Q: What does HSEsol give for BaZnGe2Se6 [P31, #144] (without spin polarization)?
A: The calculated Eg^dir is 2.30 eV and the D_calc is 5.21 g cm⁻³.

Task: estimate the HSE06 result for TlMgVO4 [R3, #146].
Answer: calculated Eg^dir 4.79 eV

Task: estimate the HSE06 result for LiPdF3 [R3c, #161].
Answer: calculated Eg^dir 4.00 eV and D_calc 4.63 g cm⁻³

Task: estimate the HSE06 result for Cu2AsP3 [P-1].
Answer: calculated Eg^dir 1.34 eV

Q: What does HSE06 give for TlAgCd2Se4 [Pmn21]?
A: The calculated Eg^dir is 0.75 eV.

Task: estimate the HSE06 result for CsIn2SbO6 [C2/m, #12].
Answer: calculated Eg^dir 4.15 eV

Q: What does HSE06 give for InSn2I5 [I4/mcm]?
A: The calculated Eg^dir is 1.99 eV.

Task: estimate the r2SCAN+U result for RbNiF4 [P4/mbm, #127].
Answer: calculated Eg^dir 1.50 eV

Task: estimate the HSE06 result for half-Heusler HfRhSb.
Answer: calculated Eg^dir 2.19 eV

Q: What does HSE06 give for TlAl3Te5 [R3m]?
A: The calculated Eg^dir is 1.86 eV.

Task: estimate the r2SCAN+U result for BaNi4O8 [P-3m1, #164].
Answer: calculated Eg^dir 0.25 eV

Q: What does HSE06 give for Ca2Pb [Pnma]?
A: The calculated Eg^dir is 0.37 eV.
In experiments on Ca2Pb (Pnma), the band gap is 0.46 eV (temperature dependence of resistivity).